DFT results

Within WC, tetragonal Mg₂ZrCu (space group I4/mmm, #139) is found to have a density of states within about 0.2 eV of the Fermi level of 0.495 states/eV per atom.
Experiment gives RuO2 (P42/mnm) a volume of 10.46 Å³/atom (diffraction). Within PET-OMAD-S (machine-learned potential), rutile-type ruthenium oxide is found to have a volume of 10.3 Å³ per atom.
Within SCAN, NaLiMgZrSe4 (space group P2/m) (-0.5% uniaxial strain along [100]) is found to have a hole mass (harmonic mean over directions) of 0.486 m_e.
Within PBEsol, monoclinic IrNiCu₂ (space group C2/m, #12) is found to have a transverse speed of sound in a polycrystal of 2.570 km/s and an elastic Debye temperature of 376.2 K.
tetragonal VGeO₄ (space group I4₁md, #109) was studied in r²SCAN, where its magnetic moment equals 0.17 μB per atom.
orthorhombic Lu₆Zn₄CdSi (space group Cmmm, #65) (in the Sc₆Zn₄CdSi lattice) was studied in r²SCAN, where its elastic Debye temperature equals 280.1 K.
Within PET-OMat-S (machine-learned potential), trigonal Ru₄RhNi (space group P3m1, #156) is found to have a shear modulus (Hill average) of 135.2 GPa, a Young's modulus (Hill average) of 347.2 GPa, an elastic constant C11 of 469.6 GPa, an elastic constant C12 of 171.4 GPa, an elastic constant C13 of 159.5 GPa and an elastic constant C33 of 492.6 GPa.
Within PET-OMAD-S (machine-learned potential), trigonal Cu₂HfP₂ (space group P-3m1, #164) (biaxially strained by -0.5% in the (0001) plane) is found to have a lowest optical phonon at the zone centre (negative if imaginary) of 105.7 cm⁻¹.
Within r2SCAN+SOC, Er2NO (space group R-3m) (remark: not the ground state) is found to have a magnetic moment of 1.37 μB per atom.
monoclinic Li₅RuO₄ (space group C2/m, #12) was studied in TM, where its magnetic moment equals 0.30 μB per atom.
rhombohedral Pb₄GeS₄Se (space group R3m, #160) was studied in LDA, where its computed band gap equals 0.44 eV.
monoclinic Cd₅Hg₂STe₆ (space group Cm, #8) was studied in GW (G₀W₀@r2SCAN), where its computed band gap equals 0.96 eV.
CuSnZn2O4 (space group Pmm2) was studied in r²SCAN, where its volume equals 13.9 Å³ per atom.
tetragonal PtInPb (space group P4/nmm, #129) was studied in PBEsol (remark: without LO-TO splitting), where its highest zone-center phonon equals 150 cm⁻¹.
Ni6SiGe (space group P4/mmm) (P4/mmm order with 33% unlike pairs) was studied in PET-OMAD-S (machine-learned potential), where its volume equals 10.6 Å³ per atom.
HfZr2S6 (space group C2/m) was studied in r2SCAN+D3(BJ), where its lattice constant a equals 13.29 Å, its lattice constant b equals 3.654 Å, its lattice constant c equals 8.616 Å, its density equals 4.532 g/cm³, its mean distance to the nearest neighbour equals 2.546 Å and its β of the conventional cell equals 104.3 °.